First-principles data

* Zr3GeN2 (P63/mmc), Nb substituting for Zr (3-fold site), 1 in 18: r²SCAN+SOC (remark: doubtful: it includes the strain energy of another functional's geometry) substitutional energy 1.05 eV
* NiNbGe (0 1 0) surface (Pnma), film thickness 7.5 Å: HSE (remark: doubtful: it includes the strain energy of another functional's geometry) surface formation energy 2.54 J m⁻²
* CeS2 (Fm-3m): SevenNet-0 (machine-learned potential) atomic volume 23.6 Å3/atom; vs observed: CeS2 (Pnma): volume = 22.42 Å³/atom (diffraction)
* Na3BS3 (C2/c), neutral F interstitial, 28-atom cell: HLE16 (remark: doubtful: the moment doesn't fit the electron count, so bands are partly filled on this k-mesh) net spin magnetic moment per cell 0.791 Bohr magnetons, highest spin magnetic moment among all atomic sites 0.236 Bohr magnetons
* Ga2Ag3Au8 (Cmmm), Au_i⁰ defect, 26-atom supercell, referenced to the pure elements: HSE (remark: doubtful: it includes the strain energy of another functional's geometry) ΔE_f -0.33 eV
* AgPt5 (1 1 0) surface (P4/mmm), film thickness 9.8 Å: HSE theoretical band gap 0.00 eV
* Ca2AgAl7 (P4mm), neutral Ag vacancy, 40-atom cell, from the pure elements: r²SCAN+SOC ΔE_f 1.43 eV
* PtFeHf2Sb2 (1 1 0) surface (I-42d), film thickness 8.8 Å: r²SCAN ionization energy 4.11 eV
* Ge3SiC (C2/m), B_C defect, site fraction 1/6: r²SCAN unit-cell parameter a 12.08 Å, unit-cell edge length b 3.645 Å, c 9.129 Å, mean shortest interatomic distance from the doping site 1.619 Å, relative change in volume per atom 0.474 %
* ordered In0.8Ga0.2As0.6Sb0.4 (0 1 0) surface (Cm), film thickness 4.4 Å: r²SCAN electron affinity (EA) 3.62 eV
* Pt2RhY (P4/mmm), V_Y⁰ defect, 32 atoms/cell: GGA-PBEsol N(E) within ~0.4 eV of E_F 0.920 states/eV per atom
* SnGe6Si (Cm), neutral Si vacancy (next to 4 Ge), 48-atom cell, from the pure elements: LDA (remark: doubtful: it includes the strain energy of another functional's geometry) ΔE_f 2.54 eV
* KInH (R-3m), neutral In vacancy, 24-atom cell: r²SCAN average outward displacement of the defect's nearest neighbors 0.363 Å, greatest distance moved by any host atom 0.410 Å
* Zn2PBr (I-42d), Br_P⁰ defect, 32 atoms/cell: r²SCAN+D3(BJ) theoretical largest gap near E_F 2.014 eV, theoretical energy gap between occupied and unoccupied states 0.000 eV
* Co2PtCu4Al3 (P3m1), neutral Pt-on-Al antisite (11-fold site), 30-atom cell, from the pure elements: MACE-MPA-0 (machine-learned potential) ΔE_f -0.50 eV
* SnV4Ta3 (P4/mmm), neutral antisite vanadium on the Ta sublattice (site 1 of 3), 32-atom supercell, referenced to the pure elements: r²SCAN ΔE_f 0.15 eV
* CrV3Nb2W2C6 (Pm): r²SCAN formation enthalpy -0.37 eV per atom
* NiO2F (1 1 0) surface (C2221), film thickness 7.9 Å: HSE (remark: doubtful: the run may have ended in a false, metastable or unconverged electronic or spin state) theoretical band gap 0.00 eV
* GaNbTiC (P-6m2), V_Ga⁰ defect (next to 6 Ga and 6 Ti), 32-atom supercell, referenced to the pure elements: HSE (remark: doubtful: it includes the strain energy of another functional's geometry) ΔE_f 3.08 eV
* Ba2Se3 (0 1 0) surface (Cmc21), film thickness 8.8 Å: HSE12 theoretical band gap 2.65 eV
* rocksalt PbTe, Ta_Pb defect, site fraction 1/16: PBEsol+SOC (remark: doubtful: the moment doesn't fit the electron count, so bands are partly filled on this k-mesh) net spin magnetic moment per cell 1.63 Bohr magnetons, highest spin magnetic moment among all atomic sites 1.041 Bohr magnetons, largest magnitude of the atomic orbital moment μ_L 0.490 Bohr magnetons
* Zn2Ni3Hf (P-3m1), In_Zn defect (next to 3 Hf, 8 Ni and 3 Zn), site fraction 1/12: GGA-PBEsol N(E) within ~0.4 eV of E_F 0.594 states/eV per atom
* MgV2HfO6 (R3), neutral O vacancy (site 1 of 2), 40-atom cell: r²SCAN+D3(BJ)-ATM theoretical largest gap near E_F 0.471 eV, theoretical energy gap between occupied and unoccupied states 0.149 eV
* NbZnF6 (P312), Ar_i⁰ defect, 24-atom supercell, referenced to the pure elements: PET-MAD-S 1.6 (machine-learned potential) ΔE_f 2.79 eV